Simulation summary

Calculations on RhRu9 in P-6m2, No. 187 (under biaxial strain of -3% in the (0001) plane) with r²SCAN yield an a-axis length of 2.626 Å, a lattice parameter c of 21.75 Å, a theoretical density of 12.95 g/cm³, an avg. NN distance rNN of 2.623 Å, a shortest Ru–X distance (X in the first shell) of 2.619 Å and a longest Ru bond length in the first coordination shell of 2.690 Å. With GGA-PBEsol, we obtain for In3BP4 in P-43m, No. 215 (remark: doubtful) a ⟨ε∞⟩ of 13.29 and a long-wavelength index of refraction (isotropic average) of 3.645. Calculations on Li3NaC2O6 in C2/m, No. 12 (pressurized to 4 GPa) with GGA-PBE yield a V/N of 9.7 Å³ per atom. Calculations on AgScTe2 in R3m, No. 160 with SevenNet-l3i5+D3(BJ) (machine-learned potential) yield an E_form of -0.77 eV atom⁻¹. Calculations on ZrZnCu2S4 in I-42m, No. 121 with WC yield a calculated min. direct gap of 1.123 eV. Calculations on NiPtCo2Fe2 in P4mm, No. 99 (under biaxial strain of +3.6% in the (001) plane) with SCAN yield an electronic DOS in a window of about ±0.2 eV centered on the Fermi energy of 0.549 states/eV per atom, a spin polarisation in the vicinity of the Fermi level of -47.70 % and a largest atomic spin magnetic moment of 3.037 μ_B. With optB88-vdW, we obtain for Ag2Nb in P6422, No. 181 (pressurized to 4.5 GPa) an electronic DOS in a window of about ±0.2 eV centered on the Fermi energy of 0.766 states/eV per atom. Measurements on unstrained Zr (hcp, P63/mmc) find a = 3.23, c = 5.15 Å (polycrystal, 97.6% purity, textured) and a density of 6.51 g/cm³ (293 K). Calculations on α-zirconium in P63/mmc, No. 194 (under biaxial strain of -1.2% in the (0001) plane) with GGA-PBEsol yield an a-axis length of 3.147 Å, a lattice parameter c of 5.174 Å, a theoretical density of 6.828 g/cm³, an avg. NN distance rNN of 3.147 Å, a shortest Zr–X distance (X in the first shell) of 3.147 Å and a longest Zr bond length in the first coordination shell of 3.161 Å. Calculations on Sr2Ti2P2OF2 in I4/mmm with SevenNet-0 (machine-learned potential) (remark: without LO-TO splitting) yield a top zone-centre optical mode of 438 cm-1. With PET-OMat-S (machine-learned potential), we obtain for LaCuOS in P4/nmm (+1.5% biaxial strain in the (110) plane) an E_strain of 2.998 meV per atom and an average in-plane stress (tensile positive) of 1.873 GPa. Calculations on AlAuTe2 in P3m1, No. 156 with optB88-vdW yield an electronic DOS in a window of about ±0.2 eV centered on the Fermi energy of 0.239 states/eV per atom and an average Fermi velocity of 2.658 10⁵ m/s. Calculations on MoWS3Se in P3m1, No. 156 (under biaxial strain of -1.5% in the (0001) plane) with HSE06@PBE yield a calculated min. direct gap of 2.048 eV. With PET-OMAD-S (machine-learned potential), we obtain for SiGe2N4 in P21/m (+0.5% biaxial strain in the (001) plane) a V/N of 11.8 Å³ per atom. With EAM (force field), we obtain for PtCo4Fe3 in Cmmm, No. 65 (remark: doubtful: it relaxed to a cell whose proportions differ from the given one's by over 8%; without LO-TO splitting) a top zone-centre optical mode of 326 cm-1. Calculations on titanium(II) selenide in P63/mmc, No. 194 with LDA yield an electronic DOS in a window of about ±0.2 eV centered on the Fermi energy of 0.582 states/eV per atom. With LDA, we obtain for VMoS4 in P-6m2, No. 187 an electronic DOS in a window of about ±0.2 eV centered on the Fermi energy of 0.458 states/eV per atom, a spin polarisation in the vicinity of the Fermi level of -18.85 % and a largest atomic spin magnetic moment of 0.334 μ_B. Calculations on scandium orthotantalate in Cmmm, No. 65 with HSE yield a calculated VBM–CBM gap of 4.04 eV. In experiments on SnSe2 (P-3m1), the smallest direct gap is 1.62 eV (CdI2 type (C6), direct transition, optical absorption). Calculations on CdI2-type stannic selenide with GW (G0W0 from PBEsol) yield a calculated min. direct gap of 1.265 eV. Calculations on NbVC2 in P-6m2, No. 187 with AM05 yield an electronic DOS in a window of about ±0.2 eV centered on the Fermi energy of 0.888 states/eV per atom, an average Fermi velocity of 2.734 10⁵ m/s, a spin polarisation in the vicinity of the Fermi level of -0.06 % and a largest atomic spin magnetic moment of 0.391 μ_B. In experiments on BN (hexagonal (layered), P63/mmc), the smallest direct gap is 6.42 eV (film, 300 K, photocurrent excitation spectroscopy). Calculations on w-boron nitride in P63mc, No. 186 (under biaxial strain of -0.75% in the (0001) plane) with GW (G0W0 from PBE) yield a calculated min. direct gap of 10.34 eV. Calculations on InGaPAs in P3m1 (+2.4% biaxial strain in the (0001) plane) with GGA-PBEsol (remark: without LO-TO splitting) yield a top zone-centre optical mode of 310 cm-1. With r²SCAN, we obtain for ordered HgBr0.5I0.5 in I4mm, No. 107 a calculated min. direct gap of 2.645 eV. With PBE+U, we obtain for Pt3Gd2Si2 in Pbam, No. 55 an E_form of -1.15 eV atom⁻¹. With GGA-PBEsol, we obtain for Pd3Ni3In2Sb2 in Pmm2 an electronic DOS in a window of about ±0.2 eV centered on the Fermi energy of 0.512 states/eV per atom.